Compound  Space group  Case  experiment  Method  Remark  Result
rhombohedral CaCNSb  R3m, No. 160  at 1 GPa  -  DFT-PBEsol  -  wavenumber of the lowest-lying optical phonon at the Brillouin zone centre (negative if imaginary) 67.51 cm⁻¹
In2GaAs3  I-4m2  -  -  PET-OMat-S (machine-learned potential)  -  wavenumber of the lowest-lying optical phonon at the Brillouin zone centre (negative if imaginary) 50.79 cm⁻¹
tetragonal TaNb  P4/nmm, No. 129  P4/nmm ordering, 75% unlike pairs  -  PET-OMat-S (machine-learned potential)  -  total energy minus that of the P4/nmm configuration in which 25% of pairs are unlike 2.390 meV per atom
tetragonal WRuO4  P-421m, No. 113  -  -  PET-OMat-S (machine-learned potential)  -  bulk modulus K 235 GPa
MoSi2-type Au2Al  -  -  -  DFT-PBEsol  -  mean atomic volume 16.1 Å^3/atom
rhombohedral B2NAs  R3m, No. 160  -  -  DFT-PBEsol  -  density 4.735 g/cm3; nearest-neighbor distance averaged over all atoms 1.714 Å; lattice constant a 3.003 Å; unit-cell parameter c 14.89 Å; ⟨d_NN⟩ (As site, 4-fold coordination) 1.968 Å
ceria (CeO2)  Fm-3m, No. 225  sheared by +3% between the [110] and [001] axes  -  DFT-PBE  -  nearest-neighbor distance averaged over all atoms 2.335 Å; smallest first-neighbour distance of cerium 2.335 Å; largest Ce–ligand distance in the first coordination shell 2.397 Å
orthorhombic Fe2CoPt  Pmmm, No. 47  -  -  DFT-PBEsol  -  E_f -0.06 eV/atom
WZrS3Se  P3m1  at 2 GPa  -  GFN1-xTB (tight binding)  doubtful: it relaxed to a cell whose proportions differ from the given one's by over 8%  N(E) within ~0.2 eV of E_F 0.453 states/eV per atom
orthorhombic Ta2O5  Cmmm, No. 65  +1.5% biaxial strain parallel to (001)  -  PET-MAD-S 1.6 (machine-learned potential)  without LO-TO splitting  highest Γ-point phonon frequency 760 cm⁻¹
hexagonal Sc12MnCoTe4  P-62m, No. 189  -  -  MACE-MPA-0 (machine-learned potential)  -  mean atomic volume 22.0 Å^3/atom
tetragonal PbZn4Se5  I4/mmm, No. 139  -  -  vdW-DF2  doubtful  N(E) within ~0.2 eV of E_F 0.200 states/eV per atom
β-Si3N4  P63/m  -1.5% biaxial strain in the (0001) plane  unstrained Si3N4 (P63/m): volume 10.39 Å³/atom (200 K, diffraction)  GFN1-xTB (tight binding)  -  mean atomic volume 11.1 Å^3/atom
HfTi2VO8  Pm  +2.4% uniaxial strain along [100]  -  DFT-PBEsol  -  magnetic moment 0.08 μ_B/atom
triclinic Ag2MgHgAs2S6  P1, No. 1  uniaxially strained by -1.5% along [100]  -  mBJ  -  theoretical minimum direct band gap 2.224 eV
hcp Rh  P63/mmc, No. 194  uniaxially strained by +0.5% along [0001]  unstrained Rh (phase not stated): band gap 0 eV (a metal, no gap)  DFT-r2SCAN  -  theoretical band gap 0.00 eV
trigonal ScInSe3  P3m1, No. 156  -  -  r²SCAN+D3(BJ)  -  mean atomic volume 27.7 Å^3/atom
monoclinic AsGa2AlN4  Pm, No. 6  -  -  DFT-PBE  -  wavenumber of the lowest-lying optical phonon at the Brillouin zone centre (negative if imaginary) 97.38 cm⁻¹
rhombohedral SrCu4CTe  R3m, No. 160  -  -  DFT-PBE  -  density 6.659 g/cm3; nearest-neighbor distance averaged over all atoms 2.385 Å; lattice constant a 4.110 Å; unit-cell parameter c 24.62 Å; mean distance between the Cu site and its first-shell neighbors 2.684 Å
hexagonal LuNi5  P6/mmm, No. 191  -  -  MACE-MPA-0 (machine-learned potential)  -  E_f -0.35 eV/atom
trigonal WTiS3Te  P3m1, No. 156  -  -  DFT (LDA)  -  N(E) within ~0.2 eV of E_F 0.614 states/eV per atom
rhombohedral InSbSe2Te  R3m, No. 160  +1% biaxial strain parallel to (0001)  -  PBE+D3(BJ)  -  lattice constant a 4.162 Å; unit-cell parameter c 27.71 Å; density 6.256 g/cm3; nearest-neighbor distance averaged over all atoms 2.862 Å; smallest first-neighbour distance of selenium 2.819 Å; largest Se–ligand distance in the first coordination shell 3.011 Å
Mg3Zn5S8  Pm  +1% biaxial strain in the (100) plane  -  DFT-r2SCAN  -  mean atomic volume 20.9 Å^3/atom
Bi2MnAlO6  Amm2  -  -  DFT-r2SCAN  -  magnetic moment 0.40 μ_B/atom
rhombohedral GeHfCSn  R3m, No. 160  -  -  PET-OMAD-S (machine-learned potential)  -  wavenumber of the lowest-lying optical phonon at the Brillouin zone centre (negative if imaginary) 62.07 cm⁻¹
rock-salt NaF  Fm-3m  -  density 2.8021 g/cm³ (villiaumite, X-ray), a = 4.62 Å (cubic)  DFT-PBEsol  -  density 2.812 g/cm3; nearest-neighbor distance averaged over all atoms 2.314 Å; lattice constant a 4.629 Å; ⟨d_NN⟩ (F site, 6-fold coordination) 2.314 Å
MnTiO3-II  -  -  -  DFT-r2SCAN  doubtful  CBM effective mass 2.59 mₑ
rhombohedral Ge7Si3  R3m, No. 160  uniaxially strained by -2% along [11-20]  -  DFT-PBE  -  theoretical minimum direct band gap 0.335 eV
Be2RuPt  P4/mmm  +2.4% shear strain between [100] and [001]  -  PET-OMAD-S (machine-learned potential)  -  strain energy 1.974 meV per atom; τ 2.439 GPa
rhombohedral HfZrO4  R-3m, No. 166  -  -  SevenNet-l3i5 (machine-learned potential)  -  E_f -3.37 eV/atom
Sr2SnNbO6  P4/mmm  -  -  SevenNet-0 (machine-learned potential)  without LO-TO splitting  highest Γ-point phonon frequency 617 cm⁻¹
MoSeTe  P-6m2  +1.5% biaxial strain in the (0001) plane  -  r²SCAN+rVV10  -  theoretical minimum direct band gap 0.555 eV